Simulation summary

| crystal | symmetry | system | observed | functional | remark | result |
|---|---|---|---|---|---|---|
| AlGaO3 (aluminum gallium oxide) | R-3, no. 148 | - | AlGaO3 (alloy, R-3c): band gap = 6.45 eV (film, XPS energy-loss onset) | PBE0@PBE | - | theoretical E_gap 6.2 eV |
| litharge (PbO) | - | under biaxial strain of +2.25% in the (001) plane, other dimensions fixed | - | LDA | - | m_e* 0.30 m0 |
| VSn2S2Se4 | C2/m, no. 12 | - | - | GGA-PBE | - | theoretical E_gap 0.0 eV |
| ordered Cd0.25Zn0.75 | Pmm2, no. 25 | +0.8% strain applied along the [010] axis | - | GGA-PBE | - | lattice parameter a 2.994 Å; unit-cell edge length b 4.376 Å; lattice constant c 5.277 Å; density 7.411 g/cm3; mean nearest-neighbor separation 2.767 Å; minimum first-shell coordination distance d_min of Zn 2.736 Å |
| intermetallic TaCu | C2/m, no. 12 | ε_biax = +1% in the (010) plane | - | GGA-PBE | - | volume 16 Å³ per atom |
| MoS2 (molybdenum sulfide) | - | 2D sheet, strained +2.4% along both in-plane axes | - | GGA-PBE | - | theoretical E_gap 1.1 eV |
| MgZn2O3 | Imm2 | +1.2% uniaxial strain along [001] | - | GGA-PBEsol | - | ε_s 8 |
| W2ReS5Se | - | sheet | - | GGA-PBEsol | - | magnetic moment 0.0 Bohr magnetons per atom |
| LiVNBr | P-6m2, no. 187 | under 4 GPa pressure | - | LDA | - | N(E) within ~0.2 eV of E_F 0.535 states/eV per atom; spin polarisation near the Fermi level -17.05 %; highest spin moment of any atom 0.694 Bohr magnetons |
| ordered CdS0.8Te0.2 | R3m, no. 160 | - | - | PBE+D3(BJ) | doubtful: it includes the strain energy of another functional's geometry | heat of formation -0.6 eV/atom |
| PtAg4 | Im-3m | - | - | PET-OMat-S (machine-learned potential) | - | volume 23 Å³ per atom |
| Sb2S3 | - | 2D sheet, with the lattice vectors of Sb2Se3 | - | HSE06@PBE | - | theoretical direct band gap 1.405 eV |
| TlInP2 (thallium indium phosphide) | P4/mmm, no. 123 | - | - | GGA-PBEsol | - | volume 23 Å³ per atom |
| Ba2GeMoO6 | P4/mmm, no. 123 | - | - | GGA-PBE | - | magnetic moment 0.1 Bohr magnetons per atom |
| Cr2Te3 | R-3 | +3.6% uniaxial strain along [0001] | - | GGA-PBEsol | doubtful | N(E) within ~0.2 eV of E_F 0.303 states/eV per atom; spin polarisation near the Fermi level 41.25 % |
| zinc-blende SnS | - | - | SnS (Pnma): formation enthalpy = -100 kJ/mol (298 K) | GGA-PBEsol | - | heat of formation -0.1 eV/atom |